DFT results

Task: estimate the rev-vdW-DF2 result for WMoSSe3 (P3m1).
Answer: hole effective mass m_h* harmonically averaged over directions 0.911 m_e

Task: estimate the PET-OMat-S (machine-learned potential) result for WSi (P-6m2) (remark: without LO-TO splitting).
Answer: highest optical phonon frequency at Γ 400 cm-1

Task: estimate the PBE result for RhIrAl2 (P4/mmm).
Answer: elastic modulus C13 168.0 GPa, elastic modulus C33 301.9 GPa, elastic modulus C44 117.8 GPa, Poisson's ratio from the Hill-averaged bulk and shear moduli 0.304, polycrystalline longitudinal sound velocity 5.662 km s⁻¹ and polycrystalline transverse sound velocity 3.005 km s⁻¹

Task: estimate the LDA result for MoNiSi (F-43m).
Answer: volume 14 Å^3/atom

Experimentally, unstrained KAlSiO4 (P31c) has a volume of 14.32 Å³/atom (diffraction).
Task: estimate the AM05 result for KAlSiO4 (P31c) ((0001)-plane biaxial strain: -3%).
Answer: volume 14 Å^3/atom

Q: What does PBE give for InGa2PAs2 (P3m1) (under uniaxial strain of -2.4% in the [1-100] direction)?
A: The E_strained − E_unstrained is 3.886 meV per atom and the axial stress under uniaxial loading (tensile positive) is -2.161 GPa.

Q: What does SevenNet-0 (machine-learned potential) give for CrMoC2 (R-3m)?
A: The E_form is 0.1 eV per atom.

Task: estimate the PBEsol result for Fe5Co2PdNi2 (P4/mmm).
Answer: density of states within about 0.2 eV of the Fermi energy 1.123 states/eV per atom, spin polarisation in the vicinity of the Fermi level -74.07 % and largest local spin magnetic moment μ_spin 2.821 μB

Q: What does PBEsol give for BaPd2PAs (P4/mmm) (+3% biaxial strain in (001), no Poisson relaxation)?
A: The calculated VBM–CBM gap is 0.0 eV.

Q: What does r2SCAN give for MnFe7 (P2/m)?
A: The magnetic moment is 2.7 μB per atom.

Task: estimate the r2SCAN result for TiWO5 (Pm) (+2% biaxial strain in (001), no Poisson relaxation).
Answer: hole effective mass m_h* harmonically averaged over directions 2.088 m_e, E_strained − E_unstrained 14.48 meV per atom and mean in-plane stress σ_∥ (positive = tensile) 9.859 GPa

Q: What does HSE06@PBE give for CsBMo2O8 (P-3m1)?
A: The calculated VBM–CBM gap is 5.1 eV.

Q: What does LDA give for Ga2PAs (R3m) (fixed In2PAs cell)?
A: The lowest Γ-point phonon frequency excluding acoustic modes (imaginary reported as negative) is 76.97 cm-1.

Task: estimate the SevenNet-0 (machine-learned potential) result for LuTbCr4 (F-43m).
Answer: compression modulus 86 GPa

Task: estimate the PET-MAD-S 1.6 (machine-learned potential) result for Zr3TiN2 (Pm) ((010)-plane biaxial strain: -1.2%).
Answer: E_strained − E_unstrained 4.734 meV per atom and mean in-plane stress σ_∥ (positive = tensile) -4.246 GPa

Task: estimate the PBE+D3 result for Al3P2As (P3m1) (fixed Ga3P2As cell).
Answer: hole effective mass m_h* harmonically averaged over directions 0.312 m_e

Task: estimate the r2SCAN result for W3TaGeSi7 (Cm).
Answer: density ρ 9.984 g/cc, mean nearest-neighbor separation 2.615 Å, unit cell dimension a 8.560 Å, b-axis length 3.234 Å, unit-cell edge length c 12.58 Å and conventional-cell β 106.9 deg

Task: estimate the MACE-MPA-0+D3(BJ) (machine-learned potential) result for Cu4In3AlO8 (C2/m).
Answer: E_form -1.5 eV per atom

Q: What does r²SCAN+D3(BJ) give for HfPtS4 (P3m1)?
A: The compression modulus is 45 GPa.

Q: What does rev-vdW-DF2 give for AlBN2 (Pm) ((001)-plane biaxial strain: -1.2%)?
A: The maximum first-shell bond length around boron is 1.375 Å and the ε_zz (z normal to the (001) plane) is 0.556 %.

Task: estimate the rev-vdW-DF2 result for Al2TeSe (P6_3mc).
Answer: elastic modulus C33 33.00 GPa, elastic modulus C44 7.85 GPa and Poisson's ratio from the Hill-averaged bulk and shear moduli 0.252

Q: What does r2SCAN give for Li3Ag3Sn2 (Pmm2)?
A: The volume is 18 Å^3/atom.

Q: What does MACE-MPA-0 (machine-learned potential) give for CuIn2Al3O8 (Cm) ((001)-plane biaxial strain: -0.5%)?
A: The volume is 11 Å^3/atom.

Experiment gives unstrained CdS (β) a band gap of 2.5 eV (single crystal).
Q: What does PBEsol give for CdS (P3m1) (+3% biaxial strain in the (0001) plane, other dimensions held)?
A: The calculated VBM–CBM gap is 0.8 eV.

Q: What does r2SCAN give for Au6InSn (Pmm2) (fixed Cu6InSn cell) (remark: doubtful)?
A: The density of states within about 0.2 eV of the Fermi energy is 0.281 states/eV per atom.

Q: What does PBE+D3(BJ) give for VOF3 (vanadium oxytrifluoride) (P2_1/c)?
A: The min. V–1NN distance is 1.572 Å and the maximum first-shell bond length around vanadium is 1.881 Å.

Q: What does PBE give for MgZn2O3 (P-3m1) (pressurized to 6 GPa)?
A: The change in cell volume is -3.398 %.

In experiments on WO3 (P4/nmm), the volume is 13.83 Å³/atom (diffraction).
Task: estimate the PBEsol result for WO3 (P4/nmm).
Answer: volume 14 Å^3/atom

Task: estimate the PBE+U result for CsCrSn3O8 (Cm).
Answer: magnetic moment 0.2 μB per atom

Task: estimate the r2SCAN result for Hg (mercury) (P6/mmm) (under uniaxial strain of +0.8% in the [0001] direction).
Answer: Fermi-surface average of v_F 10.08 10⁵ m/s, E_strained − E_unstrained 0.072 meV per atom and axial stress under uniaxial loading (tensile positive) 0.200 GPa

Task: estimate the PET-MAD-S 1.6+D3(BJ) (machine-learned potential) result for nevskite (bismuth monoselenide) ((0001)-plane biaxial strain: -0.8%).
Answer: E_strained − E_unstrained 0.696 meV per atom and mean in-plane stress σ_∥ (positive = tensile) -0.466 GPa

Task: estimate the r2SCAN result for In2Al4NP5 (Cm) (+1.5% uniaxial strain along [100], other dimensions held).
Answer: calculated minimum direct energy gap 0.238 eV